Within DFT-PBEsol, rhombohedral ordered Sc0.5In0.25Al0.25N (space group R-3m) is found to have an ε(0) of 36.5.
cubic AsKSr (space group F-43m) was studied in DFT-PBEsol, where its ε(0) equals 9.9.
monoclinic ordered Mg0.25Zn0.25Cd0.5Te0.5Se0.5 (space group Cm) was studied in DFT-r2SCAN, where its ε(0) equals 9.7.
Within DFT-PBEsol, Mg4BiSbN6 (space group Cm) (remark: doubtful) is found to have an ε(0) of 11.0.
Within DFT-PBEsol, monoclinic CaCd2Cs2S4 (space group C2/m) (uniaxially strained by +2.4% along [100], zero transverse strain) is found to have an ε(0) of 13.3.
CaGa2S4 (space group Cccm) was studied in DFT-PBEsol, where its ε(0) equals 11.3. In the lab, CaGa2S4 (orthorhombic, Fddd) shows a static permittivity of 15.
Within DFT-PBEsol, BeZn4Se4Te (space group Cm) (remark: doubtful) is found to have an ε(0) of 10.3.
tetragonal ordered Ge0.2Si0.8C (space group I-4m2) was studied in DFT-PBEsol, where its ε(0) equals 10.6.
Within DFT-PBEsol, tetragonal ordered Sc0.2Al0.8N (space group I-4m2) is found to have an ε(0) of 9.6. When Sc0.2Al0.8N (wurtzite, P63mc) is measured, the static permittivity is 15.1 (film, along c, 300 K, capacitance-voltage).
Within r2SCAN+D3(BJ), cubic lutetium orthoniobate (LuNbO4) (space group F-43m) is found to have an ε(0) of 3.8. Experimentally, LuNbO4 (C2/c) has a static permittivity of 17.4 (ceramic, microwave frequency (GHz)).
monoclinic ordered In0.75Ga0.25Se0.25S0.75 (space group Pm) was studied in DFT-PBEsol (remark: doubtful: it relaxed to a cell whose proportions differ from the given one's by over 8%), where its ε(0) equals 19.6.
Within DFT-PBEsol, LuWN3 (space group Ama2) is found to have an ε(0) of 21.4.
Within DFT-PBEsol, MgCdSeTe (space group I212121) (remark: doubtful) is found to have an ε(0) of 9.3.
Ca4Si2Se7S (space group Pm) (+0.8% biaxial strain in the (100) plane) was studied in DFT-PBEsol, where its ε(0) equals 13.5.
Within DFT-r2SCAN, CaFe2O4-type strontium indium oxide ((010) in-plane biaxial strain of -1%) is found to have an ε(0) of 12.9. In the lab, unstrained SrIn2O4 (Pnma) shows a static permittivity of 12.3 (polycrystal, 96.5% dense, microwave dielectric measurement).
Within DFT-PBEsol, LaYV2O8 (space group I-4m2) (at 12 GPa) is found to have an ε(0) of 10.7.
orthorhombic caesium peroxide (CsO) (space group Cmce) (+0.75% uniaxial strain parallel to [010]) was studied in DFT-PBEsol, where its ε(0) equals 9.5.
Within DFT-r2SCAN, Pd2P4S5O7 (space group P1) is found to have an ε(0) of 7.0.
Within DFT-PBEsol, monoclinic Cs2S3Si (space group C2/m) (-0.75% uniaxial strain parallel to [010]) is found to have an ε(0) of 8.1.
triclinic AgAlGeSSe3 (space group P1) was studied in DFT-PBEsol, where its ε(0) equals 10.8.
Within DFT-PBEsol, monoclinic Pb5S6Sr (space group C2/m) (remark: doubtful) is found to have an ε(0) of 78.2.
cubic Ag3KSe4Zr (space group P-43m) was studied in GAM, where its ε(0) equals 6.6.
Within DFT-PBEsol, KNaZn2P2 (space group P4mm) (remark: doubtful) is found to have an ε(0) of 16.3.
Within DFT-PBEsol, cubic barium aluminum tantalate (Ba2AlTaO6) (space group Fm-3m) is found to have an ε(0) of 22.9.